According to DD-r²SCANH, Al$_4$SnSiS$_2$ (I$\bar{4}$) has a computed minimum vertical band gap of 1.917 eV.
At the GGA-PBEsol level, InBN$_2$ (R3m) (remark: doubtful: the cell is unstable against strain in DFT) shows an elastic modulus C$_{11}$ of -87.96 GPa, an elastic modulus C$_{12}$ of 448.5 GPa, an elastic modulus C$_{13}$ of 113.4 GPa, an elastic modulus C$_{33}$ of 543.3 GPa and an elastic modulus C$_{44}$ of 55.68 GPa.
According to GGA-PBEsol, Ca$_2$Ni$_6$SnC (R$\bar{3}$m) has a density of electronic states g(E) within roughly 0.2 eV on either side of the Fermi level of 0.512 states/eV per atom.
According to r²SCAN, Ir$_2$Rh$_3$Ag (P3m1) (+1.5% uniaxial strain along [0001], other dimensions held) has a density of electronic states g(E) within roughly 0.2 eV on either side of the Fermi level of 1.257 states/eV per atom, a strain-induced change in total energy of 3.621 meV/atom and an applied uniaxial stress (σ > 0 for tension) of 5.359 GPa.
At the DFT-LDA level, hexagonal close-packed Ni (-3% biaxial strain in the (10-10) plane) shows a magnetic moment per atom of 0.57 μ_B/atom. Measurements on unstrained Ni (Fm-3m) find a saturation moment per atom of 0.6 μB (bulk).
At the DFT-LDA level, KAgCl3 (R-3c) shows a frequency of the lowest Γ-point optical mode (negative values denote imaginary frequencies) of -28.17 1/cm.
At the rev-vdW-DF2 level, GaBr$_2$ (P$\bar{3}$m1) shows a density of electronic states g(E) within roughly 0.2 eV on either side of the Fermi level of 0.808 states/eV per atom, an average v$_F$ of 2.980 10⁵ m/s, a shear modulus (VRH average) of 7.66 GPa, a Young's modulus E in the Hill approximation of 20.57 GPa, a total-energy difference E − E_Cm of 181.4 meV/atom and a ν$_H$ of 0.343.
According to vdW-DF, Ir$_6$Zn$_3$Al$_2$Ga (Cmmm) (remark: doubtful: it includes the strain energy of another functional's geometry) has a ΔH$_f$ of -0.50 eV atom⁻¹.
At the r²SCAN level, Zr4CrC2N3 (I4mm) (remark: not the ground state) shows a density of electronic states g(E) within roughly 0.2 eV on either side of the Fermi level of 0.274 states/eV per atom, a spin polarisation near the Fermi level of 16.45 % and a maximum local spin moment of 2.475 μB.
At the GGA-PBEsol level, Ti$_3$VRh$_4$ (I4/mmm) (remark: without LO-TO splitting) shows a highest Γ-point phonon frequency of 292 1/cm.
At the DFT-LDA level, PbSnS$_2$ (Amm2) (+0.5% biaxial strain in the (001) plane) shows an electron band mass of 0.20 m_e.
According to GGA-PBEsol, Ta$_3$Cr$_3$Ge$_2$ (R32) has a density of electronic states g(E) within roughly 0.2 eV on either side of the Fermi level of 0.517 states/eV per atom.
According to r²SCAN+rVV10, ZrSn2S6 (P-31m) (P-31m order with 33% unlike pairs) (remark: doubtful: it includes the strain energy of another functional's geometry) has a relative energy vs. the P$\bar{3}$1m ordering with 67% heteroatomic pairs of -43.57 meV/atom.
According to RPA@PBEsol, CrFe$_2$Ru (I$\bar{4}$m2) (remark: doubtful: it includes the strain energy of another functional's geometry) has a ΔH$_f$ of 0.13 eV atom⁻¹.
According to HSE, Cs2HgSe2 (C2/m) has a computed VBM–CBM gap of 2.52 eV. In experiments on Cs2HgSe2 (Pbam), the band gap is 2.9 eV (powder, diffuse reflectance).
According to rev-vdW-DF2, VZr$_2$S$_3$Se$_3$ (R3) has a V/N of 21.9 Å^3/atom.